FeSi<sub>2</sub> (space group P4<sub>2</sub>/mnm); r2SCAN meta-GGA; volume 14.5 Å³/atom [measured: FeSi2 (P4/mmm): volume 12.47 Å³/atom (diffraction)]
CdZnTe<sub>2</sub> (space group Pmm2); bond-order (force field); lowest optical phonon at the zone centre (negative if imaginary) 35.49 cm⁻¹
MgLa2Y (space group P4/mmm); optB88-vdW; volume 32.4 Å³/atom
VSnS<sub>2</sub>Se<sub>2</sub> (space group P-3m1), (0001) in-plane biaxial strain of -2%; HSEsol; largest spin moment on one atom 1.399 μB